Calculated properties

1. Tl₃Pu₃SnS₈ (No. 166): r²SCAN+rVV10 theoretical band gap Eg 0.0 eV
2. Ca₂Ru₂Si₂C (No. 12): HSE06 theoretical band gap Eg 0.0 eV
3. K₂PbO₃ (No. 193): HSE06 theoretical band gap Eg 2.4 eV
4. K₆CdTe₄ (No. 186): HSE06 theoretical band gap Eg 2.4 eV [observed: band gap 2.51 eV (powder, optical)]
5. Ba₂PuO₃N (No. 71): r2SCAN theoretical band gap Eg 1.0 eV
6. 1T-Ta₂CS₂: HSE06 theoretical band gap Eg 0.0 eV
7. K₆TeO₆ (No. 148): HSE06 theoretical band gap Eg 3.4 eV
8. BaSr₂GeO (No. 123): r²SCAN+rVV10 theoretical band gap Eg 0.0 eV